formula; space group; system; theory; remark; VBM depth below vacuum [eV]; expt.
Ti2Pt2GeSi (11-20) surface; R3m, #160; film 8.3 angstroms in thickness; PW91; -; 4.24; -
CdSiBi2 (110) surface; I-42d, #122; film 6.9 angstroms in thickness; HSEsol; -; 4.71; -
beta-Ag2Te (010) surface; -; film 4.4 angstroms in thickness; DFT-LDA; -; 4.46; -
Nb2AsP (010) surface; Imm2, #44; film 3.4 angstroms in thickness; optB88-vdW; -; 5.06; -
ZrO2; -; (010) film, about 8 Å thick, with Sn for the outermost Zr; HSE06@PBE; -; 7.17; -
AlTaO4 (001) surface; P2/c, #13; film 4.9 angstroms in thickness; SCAN; -; 7.08; -
cuprite-type Ag2O (111) surface; -; film 5.4 angstroms in thickness; DFT-LDA; -; 5.63; -
In2SeS; R3m, #160; two-dimensional crystal, N = 4 layers; DFT-LDA; doubtful; 6.06; -
CaMgH4 (100) surface; P2_1/m, #11; film 17.3 angstroms in thickness; PBE+D4; -; 5.84; -
MgCrO4 (110) surface; I4_1/amd, #141; film 7.0 angstroms in thickness; r2SCAN meta-GGA; doubtful; 7.92; -
Mg3H2Cl4; -; (100) thin film, about 7 Å thick, orientation given in the ordered crystal's axes, with iodine in place of the outermost chlorine; DFT (PBEsol); -; 5.67; -
rock-salt ZnO; Fm-3m; (110) surface, 6.0 Å film; PBEsol+D3(BJ); -; 4.99; ZnO (P63mc): ionisation energy = 7.7 eV (hole-blocking layer, quoted as HOMO level)
MgMnN2 (110) surface; I-42d, #122; film 6.4 angstroms in thickness; RPBE; doubtful; 3.62; -
InGaN2; -; (11-20) film, about 8 Å thick (on the ordered crystal's own axes); DFT (PBEsol); -; 5.27; -
chalcopyrite CuInSe2 (110) surface; -; film 4.1 angstroms in thickness; DFT-LDA; -; 5.47; CuInSe2 (I-42d): ionisation energy = 5.65 eV (single crystal, (011) face, photoelectron spectroscopy)
VReSe2S2; -; two-dimensional crystal; MS2; doubtful; 5.50; -
rutile GeO2 (100) surface; P4_2/mnm, #136; film 9.0 angstroms in thickness; PBEsol+D3(BJ); -; 8.34; -
BiSb5Se2Te7; Cm, #8; two-dimensional crystal, N = 2 layers; rev-vdW-DF2; doubtful; 5.19; -
AlB2N3 (010) surface; Cm, #8; film 5.3 angstroms in thickness; DFT-LDA; -; 5.46; -
BaTlSiH (11-20) surface; P3m1, #156; film 6.8 angstroms in thickness; DFT (PBEsol); -; 3.80; -
tetradymite-type Sb2SeTe2; -; two-dimensional crystal, N = 3 layers; PBE+D3(BJ); -; 4.64; -
rock-salt KF (001) surface; -; film 10.8 angstroms in thickness; DFT (PBE); -; 5.96; KF (Fm-3m): ionisation energy = 10.44 eV (photoelectric threshold)
Ga3PAs2 (100) surface; I-4m2, #119; film 7.9 angstroms in thickness; PBEsol+D3; -; 5.05; -
tetragonal HfO2 (100) surface; -; film 10.8 angstroms in thickness; DFT (PBEsol); -; 5.88; -